{"formula": "SnPBr", "sg": "P3m1", "xc": "r²SCAN+rVV10", "length of lattice vector a [Å]": 3.875, "unit-cell edge length c [Å]": 6.199, "density [g/cm³]": 4.729, "nearest-neighbor distance averaged over all atoms [Å]": 2.683, "minimum first-shell distance around P [Å]": 2.522, "longest P–X distance (X = first-shell neighbor) [Å]": 2.522}
{"formula": "In4Cu", "sg": "Ccce", "xc": "DFT-PBE", "cell volume per atom [Å³ per atom]": 24}
{"formula": "SnHfZn2O6", "sg": "R3", "case": "-0.5% uniaxial strain along [0001]", "xc": "SevenNet-l3i5 (machine-learned potential)", "cell volume per atom [Å³ per atom]": 12}
{"formula": "indium monotelluride (InTe)", "sg": "Fm-3m", "case": "+0.5% biaxial strain in the (001) plane", "xc": "DFT-PBE", "cell volume per atom [Å³ per atom]": 31, "experiment": "unstrained InTe (Fm-3m): volume = 29.22 Å³/atom (diffraction)"}
{"formula": "orthorhombic calcium metagermanate perovskite", "xc": "DFT (r2SCAN)", "calculated bandgap energy [eV]": 2.8}
{"formula": "Ge13C3", "sg": "Cm", "xc": "GFN1-xTB (tight binding)", "remark": "doubtful: it relaxed to a cell whose proportions differ from the given one's by over 8%; without LO-TO splitting", "highest-frequency Γ mode without LO–TO splitting [1/cm]": 603}
{"formula": "Hf2GeSiO8", "sg": "I-4m2", "xc": "PBEsol+U", "electron band mass [m_0]": 0.56}
{"formula": "AlGaO3", "sg": "R32", "case": "+2.4% uniaxial strain along [0001]", "xc": "DFT-PBE", "elastic strain energy [meV/atom]": 5.375, "applied uniaxial stress (σ > 0 for tension) [GPa]": 7.921}
{"formula": "B2AlSb3", "sg": "C2221", "xc": "DFT (LDA)", "calculated bandgap energy [eV]": 0.4}
{"formula": "HgCdSSe", "sg": "P3m1", "case": "-1% biaxial strain in the (0001) plane", "xc": "DFT (LDA)", "remark": "without LO-TO splitting", "highest-frequency Γ mode without LO–TO splitting [1/cm]": 266}
{"formula": "V4CN3", "sg": "Pmmm", "xc": "GFN1-xTB (tight binding)", "cell volume per atom [Å³ per atom]": 8}
{"formula": "Ni2Ir4Ge3", "sg": "Amm2", "xc": "SCAN", "remark": "doubtful: it includes the strain energy of another functional's geometry", "ΔEf [eV per atom]": -0.1}
{"formula": "calcium chloride (CaCl2)", "sg": "Fm-3m", "case": "+2.25% shear strain between [110] and [001]", "xc": "DFT-PBEsol", "elastic strain energy [meV/atom]": 0.263, "τ_shear [GPa]": 0.153}
{"formula": "Fe2AsI", "case": "2D sheet", "xc": "hybrid DFT (HSE06)", "maximum site-projected spin moment [μB]": 3.211}
{"formula": "α-germanium nitride", "case": "+4.5% biaxial strain in the (0001) plane", "xc": "DFT (LDA)", "strain perpendicular to the (0001) plane [%]": -2.759}
{"formula": "VTaC2", "sg": "P-6m2", "xc": "DFT-PBE", "ΔEf [eV per atom]": -0.4}